Simulation summary

compound; space group; system; functional; remark; result; lab value
AlGaInS6Sc; #146; -; SevenNet-0 (machine-learned potential); -; volume per atom 20 Å^3/atom; -
Mo2Ta; #164; -; LDA; -; "N(E) within ~0.2 eV of EF 0.506 states/eV per atom; Fermi-surface average of vF 7.709 10⁵ m/s"; -
Al2GaSiSr; #164; -1% uniaxial strain parallel to [1-100]; PBE; -; "N(E) within ~0.2 eV of EF 0.296 states/eV per atom; total energy per atom referenced to zero strain 0.335 meV/atom; longitudinal stress in uniaxial tension (+) or compression (−) -0.521 GPa"; -
O4Sb4SeTe; #12; -; MACE-MPA-0 (machine-learned potential); doubtful: it includes the strain energy of another functional's geometry; enthalpy of formation -0.9 eV per atom; -
ordered Ge2.5Si0.5N4; #166; +2% (10-10) biaxial strain; PBE; -; theoretical lowest direct bandgap 1.806 eV; -
InAlPSb; P3m1; -; optB86b-vdW; -; enthalpy of formation -0.1 eV per atom; -
ordered Hf0.2Zr0.8O2; #166; -; PBE; -; theoretical E_gap 3.4 eV; -
MnNi2Sb; P42/mmc; -; PBE+D2; not the ground state; net magnetic moment μ 1.0 μB/atom; MnNi2Sb (Fm-3m): saturation moment per atom = 0.805 μB (low-temperature magnetization)
AgAu2Sn3; #167; -; SevenNet-0 (machine-learned potential); -; bulk elastic modulus 69 GPa; -
CdS; #186; constrained to the CdSe lattice; HSE06@PBE; -; theoretical E_gap 1.8 eV; unstrained CdS (wurtzite, P63mc): band gap = 2.42 eV (at Γ)
VSSe; -; sheet, on the lattice of TiSSe; LDA; -; theoretical E_gap 0.0 eV; -
MnTe; #194; +1% uniaxial strain parallel to [11-20]; MACE-MPA-0 (machine-learned potential); not the ground state; volume per atom 24 Å^3/atom; unstrained MnTe (Fm-3m): volume = 26.73 Å³/atom (diffraction)
Cu2S4TiZn; #121; -; PBEsol; doubtful; direction-averaged hole mass mh (harmonic mean) 2.765 m_e; -
C2HfTa2V; #38; under 6 GPa; PBEsol; -; N(E) within ~0.2 eV of EF 0.504 states/eV per atom; -
2H-SZn; -; -; PBEsol; -; volume per atom 19 Å^3/atom; volume = 19.81 Å³/atom (diffraction)
OPb; -; sheet, uniaxial strain of +2.4% in the sheet plane, transverse to the shortest primitive vector; r2SCAN; doubtful; average electron effective mass 0.43 m_e; -